Calculated properties

HISS gives hexagonal SrLiSi [P63/mmc] a calculated band gap of 0.0 eV.
HISS predicts that Gd3Pd2Rh4In3 [Imm2] has a calculated band gap of 0.0 eV.
HSE06 gives stannite Cu2HgSiTe4 ((110)-plane biaxial strain: +3%, cell clamped out of plane) a calculated band gap of 0.6 eV.
HSE06 predicts that orthorhombic B5N3P2 [Imm2] has a calculated band gap of 1.0 eV.
HSE06 gives trigonal ScGa3Al2 [P-3m1] a calculated band gap of 0.0 eV.
r²SCAN+SOC predicts that rhombohedral La2NiGa [R3m] has a calculated band gap of 0.0 eV.
TASK gives triclinic Pb3Zn3Te4Se2 [P1] a calculated band gap of 1.3 eV.
Measurements on unstrained ZnGeN2 (beta-NaFeO2-type orthorhombic, Pna21) find a band gap of 3.4 eV (powder, UV-vis diffuse reflectance). HSE06 gives beta-NaFeO2-type ZnGeN2 (+1.5% equibiaxial strain in (001)) a calculated band gap of 3.2 eV.